DFT results

Task: estimate the DFT-PBE result for a sheet of InGaS2.
Answer: computed Eg 1.84 eV

Q: What does DFT-PBE give for HfTi2NbN4 (P2/m) ([100]–[010] shear strain: +2.25%)?
A: The computed Eg is 0.00 eV.

Task: estimate the PBE+rVV10L result for PbGe7 (Pmm2).
Answer: computed Eg 0.00 eV

Q: What does PBE+D3(BJ) give for HfCl4 (P2/c)?
A: The computed Eg is 3.86 eV.

Task: estimate the DFT (LDA) result for NaGaS2 (P-6m2) (on the lattice of InGaS2).
Answer: computed Eg 0.00 eV

Task: estimate the DFT-HSE06 result for ScInGa2O6 (P-3m1) (-3% biaxial strain parallel to (10-10)).
Answer: computed Eg 3.96 eV

As measured, ScNbO4 (monoclinic wolframite-type, P2/c) at ambient pressure has a band gap of 4.8 eV (powder, UV-vis diffuse reflectance).
Q: What does GW (G0W0 from PBE) give for ScNbO4 (P-4m2) (at 12 GPa)?
A: The computed Eg is 2.91 eV.

Q: What does DFT (LDA) give for SmRh2InBi (I4mm)?
A: The computed Eg is 0.00 eV.

Task: estimate the SCAN result for GaAl2AsSb2 (Pm) ([010]–[100] shear strain: +0.75%).
Answer: computed Eg 0.57 eV

Q: What does B3LYP give for ordered Sn0.375Si0.625 (Pmm2)?
A: The computed Eg is 0.96 eV.

Task: estimate the DFT-HSE06 result for W3MoS2Se6 (Pm).
Answer: computed Eg 1.30 eV

Q: What does DFT (LDA) give for MnNbSi2 (P21)?
A: The computed Eg is 0.00 eV.

Task: estimate the rSCAN result for Pb3HgMgTe5 (R3m) (remark: doubtful: so small a gap may close between the k-points).
Answer: computed Eg 0.07 eV

Measurements on unstrained SiC (4H, P63mc) find a band gap of 3.26 eV (below 5 K).
Task: estimate the GFN1-xTB (tight binding) result for 10H-SiC (P3m1) (-1.2% uniaxial strain along [0001]).
Answer: computed Eg 2.30 eV

Task: estimate the PBE0@PBE result for InB7N8 (Amm2) (4 GPa).
Answer: computed Eg 3.16 eV

Q: What does HSE06@PBE give for PbHf3O4H6 (Fm-3m) (12 GPa)?
A: The computed Eg is 2.64 eV.

When In0.5Ga1.5O3 (alloy, monoclinic beta-Ga2O3 type (dominant), C2/m) is measured, the band gap is 4.55 eV (film).
Q: What does HSE06@PBE give for ordered In0.5Ga1.5O3 (Cm) (6 GPa)?
A: The computed Eg is 3.61 eV.

Q: What does DFT-PBE give for a sheet of FeBiSbTe4?
A: The computed Eg is 0.00 eV.

Task: estimate the PBE0@PBE result for Cd2ZnCl6 (C2/m).
Answer: computed Eg 5.65 eV

In the lab, CrBr3 (R-3) shows an optical gap of 1.68 eV (4.2 K, optical absorption).
Task: estimate the rVV10 result for CrBr3 (R-3).
Answer: computed Eg 1.40 eV

Task: estimate the DFT-PBE result for Rb2CdHfSe4 (P-6m2).
Answer: computed Eg 0.00 eV

When MgF2 (P42/mnm) is measured, the band gap is 12.2 eV.
Q: What does DFT-PBEsol give for fluorite-type MgF2 (Fm-3m)?
A: The computed Eg is 6.25 eV.

Q: What does DFT-PBE give for Ti3HfCAs3 (R3m)?
A: The computed Eg is 0.00 eV.

Q: What does HSE06@PBE give for ZnPdO2 (Pmna) (+1% biaxial strain in the (010) plane)?
A: The computed Eg is 2.67 eV.